{"compound": "Ca₃MoO₆", "space_group": "R3̄", "method": "PET-OMat-S (machine-learned potential)", "lowest optical phonon at the zone centre (negative if imaginary) [cm⁻¹]": 113.9}
{"compound": "HfZnIn₂", "space_group": "C2/m", "method": "PET-MAD-S 1.6 (machine-learned potential)", "volume [Å³/atom]": 19.8}
{"compound": "Ni₂B", "space_group": "C2/m", "method": "r2SCAN+rVV10", "volume [Å³/atom]": 8.7, "observed": "Ni2B (I4/mcm): volume 8.82 Å³/atom (diffraction)"}
{"compound": "SrNi₂Ge", "space_group": "P6₃/mmc", "method": "DFT-PBEsol", "volume [Å³/atom]": 18.6}
{"compound": "Li₂HgSe₂", "space_group": "I4/mmm", "method": "DFT-r2SCAN", "hole mass (harmonic mean over directions) [m_e]": 0.621}
{"compound": "Ag₆CuNiIn₄", "space_group": "Cm", "method": "DFT-PBEsol", "highest zone-centre vibration of the computed cell [cm⁻¹]": 182.2, "energy of mixing from Ag3CuIn2 and Ag3NiIn2 in the Amm2 structure [meV/atom]": 1.331}
{"compound": "AuIrO₂", "space_group": "P6₃/mmc", "method": "DFT-r2SCAN", "formation energy [eV/atom]": -0.44}
{"compound": "NiAl", "space_group": "Pmmn", "method": "DFT-PBEsol", "phonon-limited resistivity at 300 K [μΩ cm]": 7.8, "observed": "NiAl (CsCl structure, Pm-3m): resistivity 9.8 μΩ cm (298 K)"}